| Crystal | Symmetry | Case | measured | Theory | Remark | Result |
|---|---|---|---|---|---|---|
| ordered Ga₀.₂₅Al₀.₇₅P₀.₇₅As₀.₂₅ | Amm2 | neutral phosphorus-on-aluminum antisite (P_Al) (next to 1 As and 3 P), pure-element reservoirs, 32-atom supercell | - | PBEsol+D3(BJ) | doubtful: it includes the strain energy of another functional's geometry | E_form 2.8 eV |
| NbW₄Mo | P3m1 | (112̄0) facet, film thickness 6.7 Å | - | PET-OMAD-S (machine-learned potential) | - | specific surface energy 3.3 J/m^2 |
| YRh₂Ga₂ | Cmme | - | - | AM05 | - | density of states within about 0.4 eV of the Fermi energy 0.511 states/eV per atom |
| SrTiSn₃ | P6₃/mmc | (112̄0) facet, film thickness 6.9 Å | - | HISS | - | work function φ 4.3 eV |
| SrHOBr | C2/m | sulfur substituting for oxygen (S_O), on 1 of 8 sublattice sites | - | hybrid DFT (HSE06) | - | theoretical maximum gap around the Fermi energy 5.002 eV; theoretical electronic gap between occupied and empty levels 5.002 eV |
| Zn2Ge2P3As | C2 | - | - | DFT-LDA | doubtful | effective mass of electrons 0.22 m0 |
| CsH2N | P21/m | - | - | TASK | - | theoretical energy band gap 4.5 eV |
| SrMgPdSi₂ | I4̄m2 | - | - | DFT-LDA | - | density of states within about 0.2 eV of the Fermi energy 0.317 states/eV per atom |
| WP₂ | C2/m | (010) facet, film thickness 7.9 Å | - | DFT (r2SCAN) | - | density of states within about 0.2 eV of the Fermi energy 0.468 states/eV per atom |
| Ca5SbP2 | I4/mcm | neutral Sb-on-Ca antisite (3-fold site), 32-atom cell | - | DFT (r2SCAN) | - | average outward displacement of the defect's nearest neighbors 0.206 Å; largest displacement of a host atom 0.496 Å |
| CsVCl₆ | F4̄3m | (110) facet, film thickness 10.6 Å | - | DFT (PBEsol) | - | specific surface energy 0.0 J/m^2 |
| Pb₇Se₄Te₃ | Cm | neutral selenium-on-lead antisite (Se_Pb) (site 2 of 7), 42 atoms/cell | - | hybrid DFT (HSE06) | - | average outward displacement of the defect's nearest neighbors 0.049 Å; largest displacement of a host atom 0.187 Å |
| CuInS₂ | Pna2₁ | (010) facet, film thickness 3.9 Å | CuInS2 (I-42d): ionisation energy 5.05 eV | HISS | - | valence band maximum below the vacuum level 6.3 eV |
| MoVS3Se | P1 | - | - | r²SCAN+D3(BJ) | - | unit-cell parameter a 3.201 Å; cell length b 5.558 Å; length of lattice vector c 12.61 Å |
| PbBAsO₅ | P3₁ | neutral oxygen monovacancy (V_O) (site 2 of 5), pure-element reservoirs, 24-atom supercell | - | MACE-MPA-0 (machine-learned potential) | - | E_form 2.4 eV |
| HfRu2FeC | P4/mmm | - | - | vdW-DF-cx | - | density of states within about 0.4 eV of the Fermi energy 0.524 states/eV per atom |
| Ta2NiAl3 | P63/mmc | (10-10) surface, 8.8 Å film | - | DFT (r2SCAN) | - | average nearest-neighbor distance ⟨dNN⟩ 2.574 Å; geometric slab thickness excluding atomic radii 7.600 Å; minimum atomic pair distance r_min 2.442 Å |
| CrAl₇ | Fm3̄m | neutral chromium-on-aluminum antisite (Cr_Al) (next to 12 Al), 32 atoms/cell | - | MS1 | - | density of states within about 0.4 eV of the Fermi energy 0.389 states/eV per atom; spin polarization near EF 3.36 %; largest local magnetic moment (spin contribution) 3.289 Bohr magnetons |
| CaMg₃ | P6₃/mmc | strontium substituting for calcium (Sr_Ca), on 1 of 12 sublattice sites | - | SOGGA | - | density of states within about 0.4 eV of the Fermi energy 0.610 states/eV per atom |
| Sr₂SnO₄ | P4₂/ncm | germanium substituting for tin (Ge_Sn), on 1 of 4 sublattice sites | - | hybrid DFT (HSE06) | - | unit-cell parameter a 5.629 Å; length of lattice vector c 12.63 Å; average distance from the dopant site to its 6 nearest neighbors 1.914 Å; volumetric strain based on volume per atom -3.588 % |
| BaAl₂O₄ | P6₃22 | cadmium substituting for aluminum (Cd_Al), on 1 of 12 sublattice sites | BaAl2O4 (P63): optical gap 6.5 eV (roughly, at 10 K, by ultraviolet excitation spectroscopy, on a powder) | DFT (r2SCAN) | - | theoretical maximum gap around the Fermi energy 3.834 eV; theoretical electronic gap between occupied and empty levels 0.000 eV |
| BaCu2SnSe4 | Ama2 | Pb substituting for Sn, 1 in 4 | - | HSE12s | - | theoretical electronic gap between occupied and empty levels 1.398 eV |
| L12 VPt₃ | - | aluminum substituting for vanadium (Al_V), on 1 of 8 sublattice sites | - | DFT (r2SCAN) | - | density of states within about 0.4 eV of the Fermi energy 0.824 states/eV per atom; spin polarization near EF 57.27 %; net spin magnetisation per cell 8.603 Bohr magnetons; largest local magnetic moment (spin contribution) 1.738 Bohr magnetons |
| HfMnAu₄ | P4/mmm | (101) facet, film thickness 9.6 Å | - | BLYP | - | net magnetic moment μ 0.7 μB/atom |